DFT results

[DFT-r2SCAN] sinhalite (MgAlBO4): mean atomic volume = 8.6 Å^3/atom [measured: volume 8.66 Å³/atom (diffraction)]
[DFT-HSE06] BaCo2F6 (Fm-3m): magnetization M = 0.00 μ_B/atom
[DFT-r2SCAN] BaLa9Ge2S8 (Pmma): γ (most stable face and termination) = 0.31 J/m², Φ (lowest-energy face, lowest-energy termination) = 1.20 eV
[DFT-r2SCAN] B7C4N7(130) surface (Cc): γ_surf = 2.57 J/m²
[DFT-r2SCAN] magnesium metaphosphate (C2/c): bulk modulus B_0 = 67 GPa
[DFT-r2SCAN] gamma2-AuZn3(221) surface: γ_surf = 1.02 J/m²
[DFT-r2SCAN] ordered Hg0.25Cd0.75In1.25Ga0.75S4 (R3m): ionisation energy of a hydrogen-like donor = 9.3 meV, effective donor Bohr radius a_D = 53.0 Å, static dielectric constant for point-charge screening = 14.6
[DFT-r2SCAN] Mn2Ni3Bi4 (P42/m): magnetization M = 0.95 μ_B/atom
[DFT-r2SCAN] Hf4C2O (C2/m): crystal density = 12.89 g/cm³, energy above the convex hull of competing phases = 77 meV per atom, cohesive energy = 7.62 eV per atom, density of states at the Fermi energy = 0.34 per eV per atom
[DFT-r2SCAN] BaLa9Al2N8 (P4mm): crystal density = 6.05 g/cm³, energy above the convex hull of competing phases = 20 meV per atom, cohesive energy = 5.43 eV per atom, density of states at the Fermi energy = 0.24 per eV per atom
[DFT-r2SCAN] boron arsenate (C2221): crystal density = 3.74 g/cm³, cohesive energy = 5.21 eV per atom [measured: BAsO4 (I-4): density 3.642 g/cm³]
[r2SCAN+rVV10] Pd3PtInAl (Pmn21): enthalpy of formation = -0.69 eV per atom
[DFT-r2SCAN] Fe2Pt (I41/amd): mean atomic volume = 13.4 Å^3/atom
[DFT-r2SCAN] Tl2WO6 (Pbcn), (130) surface: γ_surf = 0.79 J/m²
[r2SCAN+rVV10] Al7Sb3Te7 (R3): enthalpy of formation = -0.37 eV per atom
[DFT-r2SCAN] BaCu3 (R-3m): magnetization M = 0.00 μ_B/atom
[DFT-r2SCAN] Sr3Sc2Si3O12 (Ia-3d): shear modulus of elasticity = 79 GPa, Young's modulus (Y) = 200 GPa
[the study of adsorption in the RPA (on RPBE's orbitals and structures)] TiRhZn(11-20) surface (P-3m1): RPA energy of CO bound to a single surface atom minus that at its lowest-energy other site = 0.52 eV
[DFT-r2SCAN] Ta8AsS (C2/m): shear modulus of elasticity = 74 GPa, Young's modulus (Y) = 194 GPa
[BEEF-vdW, on RPBE's structures] NaCu4Cd2Ga5(100) surface (P4/mbm), slab: large (remark: relaxed again to a volume 10% larger than its try's): adsorption energy ΔE_H calculated with the BEEF-vdW functional = 0.08 eV
[DFT-r2SCAN] orthorhombic zinc tantalate: calculated E_g = 3.53 eV [measured: band gap 4.36 eV]
[DFT-r2SCAN] Ba3CaSn2RuO10 (P-1) (remark: the magnetic order is undecided): magnetization M = 0.12 μ_B/atom
[r2SCAN+rVV10] ordered RuTe0.25Se1.75 (Pm): enthalpy of formation = -0.49 eV per atom
[DFT-r2SCAN] LiTa3Ru4 (I4/mmm): enthalpy of formation = -0.46 eV per atom